Computed values

According to CHGNet 0.3.0 (machine-learned potential), cubic CsPbBr3 (space group Pm-3m) (remark: without LO-TO splitting) has a top zone-centre optical mode of 97 1/cm. According to revPBE+D3(BJ), Cd3MgS2Se2 (space group Amm2) has a directional harmonic mean hole mass ⟨1/m_h*⟩⁻¹ of 0.321 m_e. According to SevenNet-l3i5 (machine-learned potential), Ga2PSb (space group P-4m2) (at the lattice parameters of In2PSb) has an isotropic shear modulus μ (Hill approximation) of 20.98 GPa, an E_Hill of 36.90 GPa, an elastic stiffness constant C11 of 38.90 GPa, an elastic stiffness constant C12 of -4.55 GPa, an elastic stiffness constant C13 of -2.29 GPa and an elastic stiffness constant C33 of 30.02 GPa. At the r2SCAN meta-GGA level, hexagonal Ag2O (space group P-3m1) (-2% axial strain in the [11-20] direction) shows an atomic volume of 14 Å³/atom. Measurements on unstrained Ag2O (Pn-3m) find a volume of 17.98 Å³/atom (diffraction). According to GGA-PBE, the zirconium tin oxide Zr3SnO8 (space group I-42m) has a computed E_g of 3.7 eV. At the GGA-PBE level, the lead bismuth vanadium oxide Pb2BiVO6 (space group Pmm2) shows a computed E_g of 1.0 eV. At the GGA-PBEsol level, Mg2SO (space group P4/mmm) shows a minimum optical phonon frequency ω_min at the Γ point (imaginary modes negative) of -197.1 1/cm and a mean clamped-ion dielectric constant of 4.574. At the GGA-PBEsol level, Ni3Mn3GeP2 (space group P-6) shows a D(E) averaged from about 0.2 eV below to about 0.2 eV above E_F of 0.605 states/eV per atom, a near-E_F spin polarization of -65.69 % and a largest single-site spin moment (m_max) of 2.622 μ_B. According to MS2, B2 MgAu (space group Pm-3m) has a D(E) averaged from about 0.2 eV below to about 0.2 eV above E_F of 0.279 states/eV per atom and a mean magnitude of the group velocity on the Fermi surface of 13.48 10⁵ m/s. At the GGA-PBE level, the tantalum niobium oxide TaNbO5 (space group P2_1/m) shows a unit-cell parameter a of 3.870 Å, a b lattice parameter of 7.754 Å, a lattice parameter c of 6.824 Å, a mass density of 5.952 g/cm3, a mean nearest-neighbour (NN) spacing of 1.931 Å and an angle β between the conventional lattice vectors a and c of 105.4 degrees. At the PET-OMat-S (machine-learned potential) level, the vanadium molybdenum germanide VMoGe4 (space group Pmc2_1) shows an incompressibility of 139 GPa. At the r2SCAN meta-GGA level, Ta3CP2 (space group Amm2) shows an E_form of -0.3 eV/atom.